Pb4HgS5 [I4]
functional: LDA
remark: doubtful
E$_{form}$: -0.62 eV per atom

MoLi$_{3}$Se$_{3}$F$_{3}$ [R3]
functional: PBEsol+DMFT
long-time d-shell moment in the paramagnet (maximum over sites): 0.152 Bohr magnetons
largest instantaneous d-shell magnetic moment: 1.773 Bohr magnetons
mass enhancement m*/m: 1.087

Pt$_{3}$Mg$_{2}$Ca [P4/mmm], on the lattice of CaMg2Au3
functional: PET-OMat-S (machine-learned potential)
minimum optical phonon frequency ω$_{min}$ at the Γ point (imaginary modes negative): 49.69 1/cm

LaRa$_{2}$SbO$_{6}$ [R$\bar{3}$], on the lattice of Ra2LaBiO6
functional: SOGGA
minimum optical phonon frequency ω$_{min}$ at the Γ point (imaginary modes negative): 32.56 1/cm
mean clamped-ion dielectric constant: 4.476
mean long-wavelength refractive index: 2.116
n$_{e}$ − n$_{o}$: -0.005

GaAl3N2P2 [Pm], +4.5% uniaxial strain along [001], other dimensions held
functional: evGW@r²SCAN
calculated E$_{g}$: 1.85 eV

CdSiN$_{2}$ [I$\bar{4}$2d]
functional: PBEsol
remark: without LO-TO splitting
highest phonon wavenumber at q = 0 (without LO–TO splitting): 896 1/cm

Ta2Co3Ni [R-3m]
functional: SevenNet-l3i5 (machine-learned potential)
Hill shear modulus: 79.77 GPa
E$_{VRH}$: 216.4 GPa
highest Γ-point phonon frequency of the simulation cell: 366.7 1/cm
ν (Hill average): 0.356
speed of sound (longitudinal, polycrystalline): 5.240 km/s
polycrystalline transverse sound velocity: 2.475 km/s

orthorhombic MoB
functional: optB88-vdW
average volume per atom: 10.4 Å^3/atom
experimental value: MoB (I41/amd): volume 10.23 Å³/atom (diffraction)